Within PBE, AgCuCl2 in P3m1, #156 (+2.4% biaxial strain in the (0001) plane) is found to have an a-axis length of 4.040 Å, a unit-cell parameter c of 6.759 Å, a volumetric mass density of 4.210 g/cm3, a ⟨dNN⟩ of 2.422 Å, a shortest Ag–neighbor distance in the first coordination shell of 2.579 Å and a longest Ag bond length in the first coordination shell of 2.619 Å.

Experimentally, unstrained GaN (wurtzite, P63mc) has a = 3.189, c = 5.186 Å (quoted experimental value) and a density of 6.1 g/cm³ (300 K). wurtzite gallium nitride in P63mc, #186 (+2.4% biaxial strain in the (11-20) plane) was studied in PBEsol, where its a-axis length equals 3.229 Å, its unit-cell parameter c equals 5.308 Å, its volumetric mass density equals 5.915 g/cm3, its ⟨dNN⟩ equals 1.959 Å, its shortest Ga–neighbor distance in the first coordination shell equals 1.959 Å and its longest Ga bond length in the first coordination shell equals 1.986 Å.

LiBaNiF6 in P-31c, #163 was studied in PBE+U, where its a-axis length equals 5.301 Å and its unit-cell parameter c equals 11.08 Å.

Within PBE, Ba2CuSe3 in P-6, #174 is found to have an a-axis length of 7.566 Å, a unit-cell parameter c of 4.902 Å, a volumetric mass density of 3.929 g/cm3 and a ⟨dNN⟩ of 2.632 Å.